Computed values

With PBE, we obtain for Na3BiO4 (I-42m) a volume of 18 Å³/atom. When Na3BiO4 (P2/c) is measured, the volume is 13.08 Å³/atom (diffraction).